1. anti-CdI2-type CTa2: revTPSS unit-cell parameter a 3.096 Å, c lattice constant 4.928 Å [expt.: a = 3.104, c = 4.941 Å (Mo2C type, pseudohexagonal)]
2. Ba3ZnSb2O9 (P63/mmc): revPBE+D3 unit-cell parameter a 5.881 Å, c lattice constant 14.583 Å [expt.: a = 5.857 Å (6-layer polytype, 295 K, powder X-ray diffraction)]
3. rock-salt FNa (Fm-3m, cubic): HSE06+D3 unit-cell parameter a 4.547 Å [expt.: a = 4.62 Å (cubic)]
4. Zr5Sn3 (P63/mcm): BEEF-vdW unit-cell parameter a 8.552 Å, c lattice constant 5.807 Å [expt.: a = 8.461 Å (Mn5Si3 type)]
5. C14 Laves phase NbFe2 (P63/mmc): revPBE+D3 unit-cell parameter a 4.706 Å, c lattice constant 7.751 Å [expt.: a = 4.83, c = 7.89 Å (C14)]
6. O7Re2 (P212121, orthorhombic): BLYP (remark: it relaxed far from the starting structure) unit-cell parameter a 5.744 Å, b lattice parameter 13.501 Å, c lattice constant 25.308 Å [expt.: a = 5.448, b = 12.508, c = 15.196 Å (diffraction, on the paper's own axes)]
7. KO10V4 (Cmcm, orthorhombic): PBEsol unit-cell parameter a 3.654 Å, b lattice parameter 11.327 Å, c lattice constant 18.980 Å [expt.: a = 3.678, b = 11.612, c = 18.633 Å (diffraction, on the paper's own axes)]
8. Cd3As2 (I41/acd): rVV10 unit-cell parameter a 12.932 Å, c lattice constant 26.114 Å [expt.: a = 12.67, c = 25.48 Å (α, body-centered tetragonal, single crystal, X-ray Weissenberg photographs)]